Simulation summary

crystal	symmetry	system	functional	volume [Å³/atom]	experiment
ZrTi3Si2Ge2	Pm, monoclinic	at 4 GPa	r2SCAN	15.7	-
L12-ordered Fe3Pd	-	-	SevenNet-0 (machine-learned potential)	13.0	volume 13.91 Å³/atom (diffraction)
CoMnCTe	Pmn2_1, orthorhombic	-	PBEsol	13.6	-
B2 MnAu	Pm-3m, cubic	-	PET-OMat-S (machine-learned potential)	16.6	-